Simulation summary

WMoC in I4̄m2 was studied in PBEsol, where its D(E) averaged from about 0.4 eV below to about 0.4 eV above EF equals 0.417 states/eV per atom.
Within PBEsol, LiGaSe2 in P-4m2 is found to have a volume per atom of 23 Å3/atom. When LiGaSe2 (Pna21) is measured, the volume is 22.98 Å³/atom (diffraction).
Tin substituting for bismuth in a sheet of BiSbSTe₂ (on 1 of 4 sublattice sites) was studied in PBEsol, where its work function equals 4.9 eV.
Within LDA, PdNi in C2/m is found to have a D(E) averaged from about 0.2 eV below to about 0.2 eV above EF of 1.605 states/eV per atom, a Fermi-surface average of vF of 2.304 10⁵ m/s, a spin polarization P close to the Fermi level of -76.63 % and a largest local magnetic moment (spin contribution) of 0.776 Bohr magnetons.